Simulation summary

According to DFT-PBEsol, Mg2Ag (001) (I4/mmm, tetragonal) (t_film = 5.0 Å) has an average nearest-neighbour interatomic distance of 2.817 Å, a geometric slab thickness excluding atomic radii of 3.108 Å and a separation of the closest pair of atoms of 2.817 Å.
According to PET-OMAD-S (machine-learned potential), a neutral missing Ge atom (site 4 of 7) in Ge7Si3 (R3m, rhombohedral) (30-atom supercell, Ge-rich conditions) has a defect formation energy of 2.3 eV.
At the DFT-PBEsol level, N at the C position (4-fold site) in HfC (P6_3mc, hexagonal) (1 in every 16 substituted) (remark: doubtful: the moment doesn't fit the electron count, so bands are partly filled on this k-mesh) shows a total spin moment per cell of 0.664 Bohr magnetons and a largest local magnetic moment (spin contribution) of 0.033 Bohr magnetons.
According to DFT-PBEsol, C at the Ge position in GeSi5 (P-1, triclinic) (1 in every 4 substituted) (remark: doubtful) has an energy of substitution of 1.7 eV.
According to HSE06@PBE, MgSiO3 (100) (C2/m, monoclinic) (t_film = 15.6 Å) has a computed energy band gap of 4.9 eV. Experiment gives bulk MgSiO3 (enstatite, Pbca) a band gap of 8.8 eV (300 K, normal-incidence specular reflectance).
At the DFT-PBEsol level, Cd2Mg2S3Te (Pm, monoclinic) shows an average distance d_avg from Mg to the 4 nearest atoms of 2.565 Å.
At the DFT-PBEsol level, Ba2Pd4P2SbAs (I4mm, tetragonal) (remark: doubtful) shows a DOS near EF (about ±0.4 eV) of 0.409 states/eV per atom.
At the HSE06@PBE level, a neutral O interstitial in LiNbO3-type LiTaO3 (40-site supercell) shows a computed largest energy gap near the Fermi level of 5.185 eV and a computed energy of the lowest unoccupied state relative to the highest occupied state of 5.185 eV. Measurements on undoped LiTaO3 (R3c) find a band gap of 4.7 eV.
At the DFT-PBE level, a slab cut parallel to the (001) plane of FeCoNi (thickness: approx. 12 Å, indexing: ordered cell, substitution: Pd for outermost Fe) shows a work function Φ of 5.0 eV.
At the DFT-PBEsol level, CaCdPb (10-10) (P-62m, hexagonal) (t_film = 13.3 Å) shows a surface energy of 0.8 J m-2.
According to LDA+U, GdYGe2 (010) (Amm2, orthorhombic) (t_film = 4.3 Å) has a work function Φ of 4.0 eV.
According to DFT-PBEsol, Sr2TiSnO6 (100) (I4/m, tetragonal) (t_film = 8.5 Å) (remark: doubtful: it includes the strain energy of another functional's geometry) has a surface energy of 1.2 J m-2.
At the DFT-PBE level, MnSb4 (C2/m) shows an average volume per atom of 28 Å³ per atom.
According to PET-OMat-S+D3(BJ) (machine-learned potential), ZrGeO4 (C2/m, monoclinic) has an average volume per atom of 13 Å³ per atom. As measured, ZrGeO4 (I41/a) has a volume of 10.41 Å³/atom (diffraction).
At the r²SCAN+D3(BJ)-ATM level, anatase-type ZrO2 (I4_1/amd, tetragonal) shows a computed largest energy gap near the Fermi level of 4.493 eV and a computed energy of the lowest unoccupied state relative to the highest occupied state of 4.493 eV. In experiments on ZrO2 (phase not stated), the band gap is 5.68 eV.
According to PBE+D3(BJ), Cl substituting for S (site 1 of 4) in Mo3ReS8 (Pmm2) (1 in 16) has a DOS near EF (about ±0.4 eV) of 0.162 states/eV per atom.